AuCoSe4(010) slab (No. 14), 12.0 Å thick film by RPBE (remark: doubtful: it includes the strain energy of another functional's geometry) → surface energy σ 0.15 J m-2
HfLi8O6 (No. 148) by PBE → lattice parameter a 5.492 angstrom, c-axis lattice parameter 15.48 angstrom
MoWS2Se2 (No. 187), neutral vacancy on the S sublattice, 24-site supercell by optB88-vdW → calculated largest spacing between adjacent energy levels near the Fermi level 0.268 eV, calculated energy of the lowest unoccupied state relative to the highest occupied state 0.268 eV [expt.: MoWS2Se2 (alloy, P63/mmc): optical gap 1.74 eV (nanostructure, UV-Vis absorbance)]
Ga3AsN2 (Cmc21) by r2SCAN → lattice parameter a 10.37 angstrom, b lattice parameter 5.937 angstrom, c-axis lattice parameter 5.601 angstrom, ρ_calc 6.011 g/cm³, mean nearest-neighbor separation 2.050 angstrom, minimum nearest-neighbour distance 1.977 angstrom
Sb3GaSeS3Te2 (No. 8), atomically thin sheet, 2 layers thick by PET-OMat-S+D3(BJ) (machine-learned potential) → cleavage energy E_cl 0.39 J m-2
orthorhombic barium fluoride(001) slab, 4.0 Å thick film by PBE → surface energy σ 0.29 J m-2 [expt.: BaF2 (fluorite, Fm-3m): surface energy 0.28 J/m² (controlled cleavage)]
W2SSeTe2 (No. 156), neutral vacancy on the Se sublattice, 24-site supercell by PBE0@PBE → calculated largest spacing between adjacent energy levels near the Fermi level 1.428 eV, calculated energy of the lowest unoccupied state relative to the highest occupied state 1.428 eV
Rb5H4Cl (No. 139) by LDA → calculated E_g^dir 2.515 eV